Simulation summary

- CsCuH₂ (space group I4/mcm, tetragonal): r²SCAN calculated Eg^dir 2.09 eV
- elpasolite Cs2NaYF6 (space group Fm-3m): r2SCAN0 calculated Eg^dir 10.67 eV, ρ 4.49 g/cm³, decomposition energy (negative if stable) -21 meV/atom
- Ca₂LaFe₃O₈ (space group Pmc2₁, orthorhombic): r2SCAN+U calculated Eg^dir 2.55 eV
- Ga2SnGe2Te3 (space group R3m): HSE calculated Eg^dir 0.47 eV
- CdMnO₂ (space group P4/mmm, tetragonal): r2SCAN+U calculated Eg^dir 0.89 eV
- Ba₂Be₂HfO₆ (space group R3̄m, rhombohedral): HSE calculated Eg^dir 6.31 eV
- ordered KBr₀.₅Cl₀.₅ (space group Cmc2₁, orthorhombic): HSEsol calculated Eg^dir 5.75 eV, ρ 2.44 g/cm³
- ZnAl₂Se₄ (zinc aluminum selenide) (space group Pm, monoclinic): HSEsol calculated Eg^dir 2.09 eV, ρ 4.37 g/cm³; vs experiment: ZnAl2Se4 (I-4): band gap 3.52 eV (13 K, optical energy gap), density 4.37 g/cm³ (direct experimental density, not x-ray)
- AgBiTe2 (space group P3m1): r2SCAN+rVV10 calculated Eg^dir 0.87 eV; vs experiment: AgBiTe2 (rocksalt (B1), Fm-3m): band gap 0.3 eV
- RbCaAgTe2 (space group I-4m2): HSEsol calculated Eg^dir 2.28 eV, ρ 4.68 g/cm³, decomposition energy (negative if stable) 84 meV/atom
- CsRbSn₂I₆ (space group Pm, monoclinic): HSEsol calculated Eg^dir 2.68 eV, ρ 4.52 g/cm³, decomposition energy (negative if stable) 26 meV/atom; vs experiment: Cs0.5Rb0.5SnI3 (alloy, Pnma): band gap 1.5 eV (film, photoluminescence peak)
- Ca2CoO4 (space group Fd-3m): r2SCAN+U calculated Eg^dir 1.86 eV
- Tl4TeO5 (space group P-1): r2SCAN+rVV10 calculated Eg^dir 2.04 eV
- MnVBr₄ (space group P2₁/c, monoclinic): r2SCAN+U calculated Eg^dir 2.72 eV
- Cs₂TlBiBr₆ (space group I4/m, tetragonal): r2SCAN+rVV10 calculated Eg^dir 2.00 eV
- příbramite (CuSbSe2) (space group Pnma): r2SCAN+D4 calculated Eg^dir 0.81 eV